TaWSi4 [Cmmm]; PET-OMat-S (machine-learned potential); heat of formation -0.35 eV/atom
YScInN3 [I4mm]; r2SCAN meta-GGA (remark: doubtful: it includes the strain energy of another functional's geometry); heat of formation -1.34 eV/atom
HfNbTiN3 [I4mm]; PET-OMat-S (machine-learned potential); elastic stiffness c44 71.44 GPa; VRH Poisson's ratio 0.301; polycrystalline P-wave velocity 6.765 km/s; speed of sound (shear waves, polycrystal) 3.610 km/s; Debye temperature Θ_D from the average sound velocity 541.2 K
AlN [F-43m]; DFT (PBEsol); Hill shear modulus 119.0 GPa; Young's modulus (Voigt–Reuss–Hill average) 298.4 GPa; elastic stiffness c11 287.4 GPa; elastic stiffness c12 158.5 GPa; elastic stiffness c44 179.3 GPa; highest zone-center phonon frequency of the computed cell 705.0 1/cm [experiment: AlN (P63mc): shear modulus = 131 GPa; AlN (phase not stated): Young's modulus = 300 GPa (ceramic, solid-phase sintered)]
YPd2In [Fm-3m]; DFT (PBEsol) (remark: without LO-TO splitting); highest-frequency Γ mode without LO–TO splitting 175 1/cm
GeSi3 [P3m1]; AM05; electron effective mass 0.28 m0
B1 NaCl; GW (G0W0@PBE); calculated band gap 8.12 eV [experiment: band gap = 8.5 eV]
CsCl-type LaCd [Pm-3m], at 3 GPa; DFT (PBEsol); elastic stiffness c44 41.98 GPa; VRH Poisson's ratio 0.365
ScInN2 [P-4m2]; r2SCANh; calculated direct band gap 3.005 eV
HfTa3C4 [Pm-3m]; PET-OMAD-S (machine-learned potential); heat of formation -0.79 eV/atom
Ge3Si [P-4m2], ε_biax = +1.5% in the (001) plane; PBE0; calculated band gap 1.32 eV
CuAu-ordered Ga2AsP; DFT-LDA; calculated band gap 1.05 eV [experiment: Ga2AsP (alloy, F-43m): band gap = 2.0 eV (300 K)]
KSnBi [P6_3mc]; DFT-LDA; heat of formation -0.30 eV/atom
Cr [Im-3m], external pressure of 6 GPa; r2SCAN meta-GGA; calculated band gap 0.00 eV [experiment: Cr (Im-3m) at ambient pressure: band gap = 0 eV (a metal, no gap)]
BaSi [Cmcm]; DFT (PBE); mean density of states in a window of roughly ±0.2 eV centred on E_F 0.347 states/eV per atom
wurtzite BP [P6_3mc], ε_biax = -3.6% in the (11-20) plane, all other strains zero; rSCAN; strain energy 48.67 meV atom⁻¹; mean in-plane stress σ_∥ (positive = tensile) -19.94 GPa